Computed values

Crystal  Space group  Case  lab value  Method  Remark  Result
orthorhombic TiMo₂CrB₄  Amm2  neutral N interstitial (Nᵢ), 24-atom cell  -  HSE06  -  net spin moment of the cell 6.807 μB; largest spin moment on one atom 2.214 μB
monoclinic ordered Ge₁.₅Si₁.₅N₄  C2  -  -  PBEsol  -  computed widest gap near the Fermi level 3.002 eV; computed gap between filled and empty levels 3.002 eV
tetragonal Zn₃STe₂  I-4m2  -  -  PBE  -  electron effective mass 0.10 electron masses
Si5GeP6  -  sheet  -  PBE  -  electron affinity 3.98 eV
CdZnSSe  R3m  (11-20) surface, 4.0 Å film  -  PBE  -  electron affinity 3.44 eV
AuIn2  -  (111) film, about 11 Å thick, with Si for the outermost In  -  PBEsol  -  density of states within about 0.2 eV of the Fermi level 0.330 states/eV per atom
rhombohedral In₂S₃ (indium sulfide)  R-3  (11-20) facet, 12.9 Å film  -  LDA  -  ionization energy 6.72 eV
orthorhombic NiCu₂  Immm  (001) facet, 11.2 Å film  -  PBEsol  -  computed band gap 0.00 eV
ZnIn2S4  P63mc  Fe substituting for Zn, 1 in 6  -  r2SCAN+D3(BJ)  -  lattice constant a 3.875 Å; lattice constant c 24.48 Å; mean distance from the doped site to its 4 nearest neighbours 2.317 Å; change in volume per atom 0.230 %
TaS2  R-3m  -  TaS2 (hexagonal): formation enthalpy -354 kJ/mol (298 K)  PBE  doubtful: it includes the strain energy of another functional's geometry  formation energy -1.09 eV per atom
Pt₃Zn  -  (111)-oriented film, about 9 Å thick, with Li for the outermost Zn  -  PBE  -  work function 4.90 eV
TaPO5  P4/nmm  -  -  PBE  doubtful  hole mass (harmonic mean over directions) 2.005 m_e
Na3LiH4  Pm-3m  -  -  r2SCAN  -  hole mass (harmonic mean over directions) 1.070 m_e; shear modulus (Hill average) 24.31 GPa; Young's modulus (Hill average) 55.78 GPa; highest zone-centre vibration of the computed cell 946.9 cm⁻¹
tetragonal ThAu₂Al₂  P4/nmm  neutral Au antisite on the Th site (Au_Th), 30-atom cell  -  r2SCAN  -  density of states within about 0.4 eV of the Fermi level 0.404 states/eV per atom
tetragonal ordered Rb₀.₅K₀.₅Cl  P4/mmm  (110) facet, 9.4 Å film  -  PBEsol  -  electron affinity 1.10 eV
ordered Mg₀.₅Zn₀.₅Br₁.₇₅Cl₀.₂₅  -  2D slab  -  HSE03  doubtful: it includes the strain energy of another functional's geometry  energy of mixing from MgZnBr4 and MgZnCl4 as such sheets 4.469 meV/atom
LiYS2  R-3m  (11-20) surface, 7.7 Å film  -  PBEsol  -  surface energy 0.93 J/m²
ZrTe2  P-3m1  Bi substituting for Te, under -0.75% of biaxial strain in the (0001) plane, 1 in 18  -  PBE+D3(BJ)  -  substitution energy 1.35 eV
hexagonal LiZn₃  P6₃/mmc  (0001) facet, 4.3 Å film  -  r2SCAN  -  mean distance to the nearest neighbour 2.646 Å; distance between the film's outermost nuclei 2.972 Å; shortest distance between two atoms 2.609 Å
rutile-type ruthenium dioxide  -  -  -  PBE  doubtful: the average over energy may be far from the value at the Fermi level itself, and can even change the other way  density of states within about 0.4 eV of the Fermi level 0.684 states/eV per atom
tetragonal Sr₂CuO₄  I4/mmm  (001) facet, 18.3 Å film  -  PBEsol  -  work function 3.82 eV
monoclinic HfZr₂Ti₃N₆  C2/m  -  -  r2SCAN  -  formation energy -1.93 eV per atom
tetragonal YTaO₄ (yttrium tantalate)  I-4m2  -  YTaO4 (P2/c): volume 12.21 Å³/atom (diffraction)  SevenNet-l3i5 (machine-learned potential)  -  volume 15.1 Å³ per atom
trigonal YLuO₃  P3m1  (11-20) facet, 3.6 Å film  -  PBE  -  electron affinity 2.01 eV